Simulation summary

## Ge3Si [P-4m2]
rVV10 results
remark: doubtful: the gap is so narrow that the bands may be crossed or inverted
computed direct gap Eg,dir: 0.105 eV

## ordered Zr0.5Ti0.5O2 [Cmmm]
HSE06 results
computed direct gap Eg,dir: 3.718 eV
experiment: Zr0.5Ti0.5O2 (alloy, Pbcn): band gap 3.65 eV (diffuse reflectance at room temperature)

## ordered CdSe0.5Te0.5 [P3m1]
GW (G₀W₀@PBE) results
computed direct gap Eg,dir: 0.731 eV

## SnSi5 (tin silicide) [I-4m2]
GW (G₀W₀@PBE) results
computed direct gap Eg,dir: 0.799 eV

## stishovite (silica), +6.75% [001]/[110] shear strain
HSE06@PBE results
computed direct gap Eg,dir: 7.624 eV
experiment: unstrained SiO2 (P42/mnm): optical gap 8.75 eV (single crystal, 290 K, optical absorption threshold)

## ordered Li4Si0.5Ge0.5O4 [Amm2]
HSE06@PBE results
computed direct gap Eg,dir: 6.497 eV

## TiSeTe, freestanding sheet
r2SCAN results
computed direct gap Eg,dir: 0.696 eV

## lithium hexafluorophosphate [R-3], biaxially strained by +3% in the (0001) plane
HSE06@PBE results
computed direct gap Eg,dir: 9.922 eV

## ordered In0.25Ga0.75Te0.5Se0.5 [P3m1], +2% uniaxial deformation along [0001]
r2SCAN+D3(BJ)-ATM results
computed direct gap Eg,dir: 0.595 eV

## Ga3V3N8 (gallium vanadium nitride) [P-6]
PBEsol results
remark: doubtful: the gap is so narrow that the bands may be crossed or inverted
computed direct gap Eg,dir: 0.635 eV

## GeZrO3 [Pm-3m]
PBE results
computed direct gap Eg,dir: 1.862 eV

## ordered ScGa0.5Al0.5O3 [P-6m2], biaxially strained by -3.6% in the (0001) plane
GW (G₀W₀@PBE) results
computed direct gap Eg,dir: 5.472 eV

## ordered In0.5Ga0.5AlO3 [R3], biaxially strained by -1.2% in the (10-10) plane
LDA results
computed direct gap Eg,dir: 3.546 eV

## ordered W0.5Mo0.5Te2 [P-6m2], +1.6% (0001) biaxial strain, out-of-plane dimension fixed
PBE results
computed direct gap Eg,dir: 0.783 eV

## fluorite-type MgF2 [Fm-3m], at 16 GPa
GW (G₀W₀@LDA) results
computed direct gap Eg,dir: 12.61 eV
experiment: MgF2 (P42/mnm) at ambient pressure: band gap 12.4 eV (reflectance)

## gallium nitride [P63/mmc], at a pressure of 6 GPa
HSE06@PBE results
computed direct gap Eg,dir: 2.822 eV
experiment: GaN (wurtzite, P63mc) at ambient pressure: band gap 3.5 eV